Crystal; Space group; System; Theory; Remark; Result; experiment
Ag3BiS4; I-42m; on the lattice of Ag3BiSe4; HSE06; doubtful; calculated Eg^dir 0.411 eV; -
ScAgHfS4 (scandium silver hafnium sulfide); Imma; -; HSE06; -; calculated Eg^dir 1.559 eV; -
ZnCdGeSe4; I-4; -; DSH; -; calculated Eg^dir 2.942 eV; -
Ba3HfSnPbO9; P3m1; at the lattice parameters of Ba3HfTiSnO9; HSE06; -; calculated Eg^dir 3.852 eV; -
bismuth oxyselenide; I4/mmm; +1.2% [100]/[001] shear strain; DD-PBE0; -; calculated Eg^dir 1.795 eV; -
half-Heusler ZrIrSb; -; -2.4% (001) biaxial strain; HSE03; -; calculated Eg^dir 2.339 eV; unstrained ZrIrSb (F-43m): smallest direct gap 1.9 eV (powder, diffuse reflectance)
Hf2P2Se; P-3m1; -; HSE06; -; calculated Eg^dir 0.974 eV; -
lutetium tantalate; P2/c; +2.4% uniaxial strain parallel to [010]; HSE06; -; "calculated Eg^dir 6.166 eV; energy relative to the unstrained structure 1.922 meV per atom; tension-positive uniaxial stress 2.276 GPa"; -
LiSi2As3; Imm2; -; r2SCAN-L; -; calculated Eg^dir 0.355 eV; -
NaLaTe2 (sodium lanthanum telluride); R-3m; -; DD-RSH-CAM; -; calculated Eg^dir 3.083 eV; -
Cs2TlVSe4; I-42m; -; HSE06; -; calculated Eg^dir 2.547 eV; -
Pb3Mg3Se5Te; P3m1; at the lattice parameters of Cd3Mg3Se5Te; CAM-B3LYP; -; calculated Eg^dir 4.052 eV; -
Cs3HF2; P-3m1; -; PBEsol; -; calculated Eg^dir 3.445 eV; -
CdIn2SnO6 (cadmium indium tin oxide); R-3; -; HSE06; -; calculated Eg^dir 2.491 eV; -
chalcopyrite zinc silicon phosphide; -; -; HSE06; -; calculated Eg^dir 2.004 eV; smallest direct gap 3.03 eV (80 K, thermoreflection)
MgCd3S4 (magnesium cadmium sulfide); P3m1; uniaxial ε_[0001] = +3%, ε⊥ = 0; PBEsol; -; calculated Eg^dir 1.300 eV; -
aluminum arsenide; -; +1% (111) biaxial strain; LDA; -; calculated Eg^dir 1.584 eV; unstrained AlAs (zincblende, F-43m): smallest direct gap 3.02 eV (300 K)
Al7PAs6; R3m; -; LDA; -; calculated Eg^dir 1.895 eV; -
silver tetrachloroaurate; C2/c; +2% (001) biaxial strain, out-of-plane dimension fixed; SOGGA11-X; -; calculated Eg^dir 3.889 eV; -
Sr4TiSnO8 (strontium titanium tin oxide); C2/m; -; LDA; -; calculated Eg^dir 3.248 eV; -
cristobalite-type boron arsenate; -; +2.4% (110) biaxial strain, out-of-plane dimension fixed; LDA; -; calculated Eg^dir 4.786 eV; -
yttrium hafnate; C2/m; -; r2SCAN; -; calculated Eg^dir 5.057 eV; -
Ba2BiSbO6; R-3; +2% (0001) biaxial strain; GLLB-SC; -; calculated Eg^dir 4.242 eV; -
Sc2Hf2O7; C2/m; on the lattice of In2Hf2O7; DD-r2SCANH; -; calculated Eg^dir 7.279 eV; -
Sc2AlN3; P-3m1; +0.8% biaxial strain in the (0001) plane; PBEsol; -; calculated Eg^dir 1.769 eV; -
Pb3Cd2S2Se3; R3m; -; r2SCAN; -; calculated Eg^dir 1.058 eV; -
Rb2PtSe2 (rubidium platinum selenide); Immm; -; HSE06; -; calculated Eg^dir 2.665 eV; -
KAgO2 (potassium silver oxide); C2/m; -; WC; -; calculated Eg^dir 1.387 eV; -
In4AlAs5 (indium aluminum arsenide); I-4m2; at the lattice parameters of In4AlP5; HSE06; -; calculated Eg^dir 1.398 eV; -
AlBAs2; R3m; -1% uniaxial strain parallel to [1-100]; CAM-B3LYP; -; "calculated Eg^dir 4.498 eV; energy relative to the unstrained structure 1.427 meV per atom; tension-positive uniaxial stress -1.741 GPa"; -
BaB2GeO6; R-3; -1.5% uniaxial strain along [0001]; HSE06; -; calculated Eg^dir 6.239 eV; -
NaYO2; I41/amd; -; r2SCANh; -; calculated Eg^dir 5.861 eV; -